Task: estimate the DFT-r2SCAN result for Co2Pt2PdNi (P4mm).
Answer: DOS within ~0.2 eV of EF 0.927 states/eV per atom, spin polarisation of the electronic states near the Fermi level -67.16 % and largest local spin magnetic moment μ_spin 2.146 Bohr magnetons

Task: estimate the HSE06+D3(BJ) result for IrS2 (R-3m, no. 166).
Answer: calculated energy gap 0.00 eV
Measurements on IrS2 (Pnma) find a band gap of 0.9 eV (powder, 300 K, optical absorption).

Q: What does DFT-r2SCAN give for SrSnSe2 (Pmc21)?
A: The density is 5.010 g/cm^3, the mean distance to the closest neighbouring atom is 2.878 Å, the cell parameter a is 4.342 Å, the unit cell dimension b is 4.441 Å, the lattice parameter c is 12.52 Å and the closest interatomic contact involving tin is 2.774 Å.

Q: What does TM give for SrGeS3 (Pm-3m, no. 221)?
A: The DOS within ~0.2 eV of EF is 0.454 states/eV per atom.

Q: What does SevenNet-0 (machine-learned potential) give for PtPd2Yb (P4/mmm, no. 123) (ε_biax = +0.8% in the (001) plane)?
A: The volume per atom is 17.1 Å^3/atom.

Task: estimate the v2-sregTM result for Pt3ReY2Si4 (P-4m2, no. 115) (ε_biax = +1.5% in the (001) plane).
Answer: DOS within ~0.2 eV of EF 0.366 states/eV per atom

Q: What does DFT-r2SCAN give for NiPtBa2Se6 (Fm-3m, no. 225)?
A: The volume per atom is 24.6 Å^3/atom.

Task: estimate the SCAN result for Li2SiSe3 (Cmc21, no. 36) (remark: doubtful: it includes the strain energy of another functional's geometry).
Answer: ΔHf -1.00 eV atom⁻¹

Q: What does DFT-HSE06 give for Ir2NpSi2 (P4/nmm, no. 129) ([001] axis strained by +2.25%, remaining dimensions unchanged) (remark: not the ground state)?
A: The calculated energy gap is 0.00 eV.

Q: What does DFT-PBEsol give for Co5Ru2 (R-3m, no. 166)?
A: The DOS within ~0.2 eV of EF is 1.244 states/eV per atom, the spin polarisation of the electronic states near the Fermi level is -37.70 % and the largest local spin magnetic moment μ_spin is 1.720 Bohr magnetons.

Q: What does PET-OMat-S (machine-learned potential) give for Ni2PtCo3Fe2 (Cmmm, no. 65)?
A: The lowest zone-center optical phonon frequency (negative if imaginary) is 113.1 1/cm.

Q: What does DFT-HSE06 give for Mg6SnSiNF (F-43m)?
A: The vL (polycrystal) is 6.327 km/s, the polycrystalline transverse sound velocity is 3.742 km/s and the Debye temperature from elastic constants is 485.6 K.

Task: estimate the HSE12 result for Al4Ge4Te3S (Pm, no. 6).
Answer: calculated energy gap 1.54 eV

Task: estimate the LDA (VWN) result for skippenite (Bi2Se2Te) (R-3m) (+4.5% biaxial strain in the (11-20) plane).
Answer: calculated min. direct gap 0.762 eV
In the lab, unstrained Bi2Se2Te (alloy, R-3m) shows a band gap of 0.25 eV (ARPES at 10-80 K).

Q: What does DFT-PBEsol give for MgCd2Te3 (C2) (+1.5% shear strain between [100] and [010])?
A: The E_strain is 0.312 meV/atom and the shear stress is 0.222 GPa.

Q: What does SevenNet-l3i5 (machine-learned potential) give for Cd4Rb3CsO2Te4 (P1, no. 1)?
A: The ΔHf is -0.92 eV atom⁻¹.